| crystal | symmetry | system | functional | remark | result | experiment |
|---|---|---|---|---|---|---|
| UNi2Ge2 | I4/mmm | - | rVV10 | - | volume 16.6 A^3/atom | volume 15.96 Å³/atom (diffraction) |
| Pb6HgSTe6 | R3m | - | PET-OMAD-S (machine-learned potential) | - | formation energy per atom -0.34 eV atom⁻¹ | - |
| orthorhombic AlGeHf | Cmcm | +1.5% biaxial strain parallel to (001) | r2SCAN | - | unit-cell parameter a 3.900 Å; lattice parameter b 14.66 Å; c 3.772 Å; calculated density 8.566 g/cm3; mean nearest-neighbour distance 2.726 Å; min. Hf–1NN distance 2.732 Å | - |
| cubic Lu2Ni2O7 | Fd-3m | - | PBEsol | - | lowest ω_opt(Γ) (< 0 if imaginary) 55.74 1/cm | - |
| cubic ordered Cs0.75Rb0.25Br | Im-3m | using the Cs3RbCl4 cell parameters | HSE06@PBE | - | computed min. direct gap 5.766 eV | - |
| orthorhombic CoTi4W | Cmmm | - | PBEsol | - | Debye characteristic temperature from elastic data 344.4 K | - |
| cubic Fe7InN2 | Fm-3m | - | HSE06 | doubtful | volume 11.8 A^3/atom | - |
| triclinic C20H14N4 | P-1 | P = 1.5 GPa | GW (G₀W₀@r2SCAN) | - | computed bandgap energy 3.56 eV | - |
| Cs2LiCrF6 | P-3m1 | - | PBE0-1/3 | - | magnetic moment 0.30 μ_B/atom | - |
| orthorhombic Ag6HfMg3Ti2 | Cmmm | using the Mg3HfTi2Pd6 cell parameters | r2SCAN | - | magnetic moment 0.24 μ_B/atom | - |
| tetragonal O6PdSr2Zr | P4/mmm | P4/mmm-ordered, unlike-pair fraction 67% | PET-OMat-S (machine-learned potential) | - | energy per atom referenced to the Fm-3m atomic arrangement 33.95 meV atom⁻¹ | - |
| rhombohedral CaCl6Ti | R-3 | - | r2SCAN | without LO-TO splitting | top zone-centre optical mode 333 1/cm | - |
| orthorhombic Al2As3B | Imm2 | shear strain of +1.5% between the [001] and [100] directions | LDA | - | E_strain 0.912 meV atom⁻¹; shear component of the stress tensor 1.010 GPa | - |
| 2H-MoTe2 | P63/mmc | - | r2SCAN+rVV10 | - | unit-cell parameter a 3.542 Å; c 14.18 Å; calculated density 7.568 g/cm3; mean nearest-neighbour distance 2.721 Å; min. Mo–1NN distance 2.721 Å; longest center-to-vertex distance in the Mo coordination polyhedron 2.721 Å | a = 3.517 Å (trigonal prismatic coordination), density 7.7 g/cm³ (hexagonal, 298 K) |
| Ge2Bi2Se5 | - | sheet, +0.5% biaxial strain in its plane | sX-LDA | - | computed bandgap energy 0.87 eV | - |
| Mg2Cu3Si-type Co3GeMn2 | - | - | HSE06 | - | magnetic moment 2.24 μ_B/atom | - |
| monoclinic PdPt5 | C2/m | - | HSE06 | - | computed bandgap energy 0.00 eV | - |
| rhombohedral CdHg3Te7Zn3 | R3m | +2.4% biaxial strain parallel to (0001) | PBEsol | - | volume 32.6 A^3/atom | - |
| Zr2InN | P63/mmc | - | PBEsol | - | volume 17.1 A^3/atom | - |
| Ta2W3 | R-3m | - | HSE06 | - | DOS within ~0.2 eV of EF 0.468 states/eV per atom | - |
| orthorhombic Ga2MoTi3 | Cmmm | - | r2SCAN+SOC | - | DOS within ~0.2 eV of EF 0.356 states/eV per atom | - |
| tetragonal AgF4Sb | P4/mmm | - | LAK | - | volume 14.9 A^3/atom | - |
| FePtSe | P-3m1 | - | LDA (VWN) | - | DOS within ~0.2 eV of EF 0.767 states/eV per atom; DOS spin polarization near EF 14.04 %; highest spin magnetic moment among all atomic sites 2.190 Bohr magnetons | - |
| monoclinic Au2InLaZn2 | C2/m | - | HSE06 | - | computed bandgap energy 0.00 eV | - |
| cubic Mg2OSc6 | Fm-3m | P = 6 GPa | LDA | - | volume 18.1 A^3/atom | - |
| monoclinic CsI5Zn2 | C2 | - | HSE06 | - | computed bandgap energy 4.19 eV | - |
| tetragonal Ag2CuPS4 | I-42m | - | rVV10+U | - | hole conductivity effective mass (directional harmonic mean) 0.992 mₑ | - |
| orthorhombic Al6Mn | Cmcm | -0.75% strain applied along the [001] axis | PBEsol | - | DOS within ~0.4 eV of EF 0.344 states/eV per atom; E_strain 0.376 meV atom⁻¹; axial stress under uniaxial loading (tensile positive) -1.126 GPa | - |
| Co2Pd6Ni | Fmmm | +1.5% biaxial strain in the (001) plane, other dimensions held | EAM (force field) | - | E_strain 7.430 meV atom⁻¹; direction-averaged in-plane stress σip (positive for tension) 5.619 GPa | - |
| rhombohedral InO6SbSc2 | R3 | - | WC | doubtful | electron band mass 0.88 mₑ | - |
| orthorhombic Ir2MgO6 | Cmmm | - | r2SCAN | - | volume 10.7 A^3/atom | - |
| orthorhombic Ta3W13 | Amm2 | [010] axis strained by +2%, remaining dimensions unchanged | r2SCAN | - | computed bandgap energy 0.00 eV | - |